DFT results

crystal; space group; system; method; remark; result; experimental value
Y2GeSiO7; Cm, monoclinic; -; BLYP+U; -; computed direct band gap 4.663 eV; -
ScHO2; Cmc21, orthorhombic; -; DFT-r2SCAN; -; computed band gap 5.08 eV; -
Rb2ZnV2O7; Cc, monoclinic; -; PBE+U; -; net spin moment 0.00 μB per atom; -
LaFeO3; R-3c; started as R3c; DFT-PBE; doubtful: it includes the strain energy of another functional's geometry; ΔE (vs. R-3c phase) -0.22 meV per atom; -
nickel (Ni); -; -; DFT-PBEsol; -; average volume per atom 10.4 Å³/atom; volume 10.94 Å³/atom (293 K, diffraction)
MnFe3; Cmmm, orthorhombic; -; MEAM (force field); -; average volume per atom 11.9 Å³/atom; -
TiHf2NbO8; P2, monoclinic; -; DFT-r2SCAN; -; maximum local spin moment 0.522 Bohr magnetons; -
NaAgO; F-43m, cubic; -; DFT-r2SCAN; -; "density ρ 5.577 g/cm³; mean nearest-neighbour distance 2.422 Å; a 5.593 Å; shortest interatomic distance involving Ag 2.422 Å"; -